SevenNet-0+D3(BJ) (machine-learned potential) run on monoclinic Cd2 Mg4 O1 S1 Te4 [C2] (remark: without LO-TO splitting) finished: highest optical phonon frequency at Γ = 470 cm-1
DFT-LDA run on rhombohedral Mo2 S1 Se1 Te2 [R3m], ε_biax = +1.2% in the (0001) plane finished: cell volume per atom = 21.4 Å³/atom
HSE06 hybrid DFT run on trigonal Mo5 Ta4 [P-3m1] finished: calculated band gap = 0.00 eV
DD-RSH-CAM run on SrMg2Ti2O7 [Imm2] finished: calculated band gap = 5.20 eV
HLE16 run on rhombohedral Ba4 H1 I1 N2 [R-3m] finished: mean high-frequency relative permittivity = 4.713, long-wavelength index of refraction (isotropic average) = 2.171
PET-OMat-S (machine-learned potential) run on orthorhombic Sb1 Te1 Zn1 [Pmn2_1] finished: frequency of the lowest Γ-point optical mode (negative values denote imaginary frequencies) = 35.95 cm-1
r2SCAN meta-GGA run on cubic Al1 Ru2 Si1 [Fm-3m] finished: frequency of the lowest Γ-point optical mode (negative values denote imaginary frequencies) = 208.0 cm-1
rVV10 run on KTaO3 [Pm-3m], -0.75% biaxial strain in the (110) plane finished: cell volume per atom = 12.9 Å³/atom [observed: unstrained KTaO3 (Pm-3m): volume 12.69 Å³/atom (298 K, diffraction)]
r2SCAN meta-GGA run on monoclinic Ag2 Lu2 S1 Se3 [Cm], at a pressure of 2 GPa finished: frequency of the lowest Γ-point optical mode (negative values denote imaginary frequencies) = 38.40 cm-1, mean high-frequency relative permittivity = 7.100, long-wavelength index of refraction (isotropic average) = 2.665
DFT-LDA run on rhombohedral Bi1 Mg2 O6 Sb1 [R-3] (remark: doubtful) finished: m_h* (harmonic average over directions) = 1.301 m_e
rSCAN run on hexagonal Cu2 W1 [P6/mmm], keeping the TiCu2 lattice (remark: doubtful) finished: average electron speed at the Fermi level = 2.845 10⁵ m/s
MACE-MPA-0 (machine-learned potential) run on trigonal Al4 In2 P3 Sb3 [P3m1] finished: bulk modulus B_0 = 61 GPa